Simulation summary

## TiSnS₄ (Imma)
SevenNet-l3i5 (machine-learned potential) results
mean atomic volume: 22.6 Å³ per atom

## In₃PAsSb (P3m1)
RPBE results
mean atomic volume: 32.0 Å³ per atom

## ZrN (P6₃/mmc), +1% uniaxial strain along [0001]
DFT (PBEsol) results
mean atomic volume: 11.8 Å³ per atom
measured: unstrained ZrN (Fm-3m): volume = 11.99 Å³/atom (diffraction)

## ordered Ge₀.₇₅Si₀.₂₅ (P6̄m2)
r2SCAN meta-GGA results
mean atomic volume: 22.1 Å³ per atom